C7H4CoO2S (space group C2/c) was studied in HSE06 hybrid DFT, where its computed energy band gap equals 3.1 eV.
the Hf-Ti-Ni compound Hf$_{2}$TiNi$_{3}$ (space group No. 59) was studied in r2SCAN meta-GGA, where its interband part of Im ε(ω) at a photon energy of 3 eV equals 18 and its interband part of Im ε(ω) at a photon energy of 5 eV equals 9.0.
Within r2SCAN meta-GGA, holmium rhodium silicide (HoRh$_{2}$Si$_{2}$) (space group No. 139) is found to have an average atomic basin volume of holmium from Bader analysis of 15.3 Å³, an average atomic basin volume of rhodium from Bader analysis of 18.6 Å³ and an average atomic basin volume of silicon from Bader analysis of 13.9 Å³.
the Y-Ru-Pd compound Y$_{6}$Ru$_{5}$Pd (space group No. 71) was studied in r2SCAN meta-GGA, where its interband part of Im ε(ω) at a photon energy of 3 eV equals 9.6 and its interband part of Im ε(ω) at a photon energy of 5 eV equals 9.4.
Within r2SCAN meta-GGA, the Th-Mg-Ru-Tl compound Th$_{2}$MgRuTl (space group No. 11) is found to have a formation energy of -0.4 eV atom⁻¹.
Ni9RuGa2 (space group P4/mmm) was studied in r2SCAN meta-GGA, where its CIELAB lightness L* equals 86, its a* coordinate in CIELAB color space equals 0.00, its color parameter b* equals 4 and its C* equals 4.
Within r2SCAN meta-GGA, BaNiAl4 (space group Cmcm) is found to have a ρλ along the worst axis of 34.1 ×10⁻¹⁶ Ω m².
Within r2SCAN meta-GGA, the Mg-Ni-In compound Mg$_{9}$Ni$_{4}$In$_{11}$ (space group No. 65) is found to have an average atomic basin volume of magnesium from Bader analysis of 7.3 Å³, an average atomic basin volume of nickel from Bader analysis of 18.3 Å³ and an average atomic basin volume of indium from Bader analysis of 30.6 Å³.
Within r2SCAN meta-GGA, V2ZnAl (space group P4/mmm) is found to have a ρλ along the worst axis of 19.4 ×10⁻¹⁶ Ω m².
lanthanum cobalt copper germanide (La$_{2}$CoCuGe$_{4}$) (space group No. 38) was studied in r2SCAN meta-GGA, where its V/N equals 20 Å^3/atom.
europium(III) iodide (EuI$_{3}$) (space group No. 63) was studied in r2SCAN+rVV10, where its net magnetization equals 1.5 μB/atom.
Within r2SCAN meta-GGA, the Mg-Cu-In compound MgCu$_{9}$In$_{2}$ (space group No. 166) is found to have an average net Bader charge per Mg atom of 1.61 e, an average net Bader charge per Cu atom of -0.26 e and an average net Bader charge per In atom of 0.37 e.
Within r2SCAN+rVV10, C7H6CoN4 (space group C2/c) is found to have a V/N of 12 Å^3/atom. When it is measured, the volume is 12.00 Å³/atom (298 K, diffraction).
Within r2SCAN+U, Fe2B2O5 (space group P1) is found to have a per-atom electron population of the occupied Fe(3d) states of 6.2, an occupied Fe 3d band center relative to the valence band maximum of -3.50 eV, a per-atom electron population of the occupied B(2p) states of 1.1, an occupied B 2p band center relative to the valence band maximum of -6.76 eV, a per-atom electron population of the occupied O(2p) states of 5.1 and an occupied O 2p band center relative to the valence band maximum of -4.96 eV.
Within r2SCAN meta-GGA, Ba$_{3}$ZnON$_{2}$ (space group No. 123) is found to have a computed E$_{g}$^dir of 0.67 eV.
Within r2SCAN+rVV10, La2YTe4 (space group Imma) is found to have a total DOS at the Fermi energy calculated with SOC of 0.34 per eV per atom.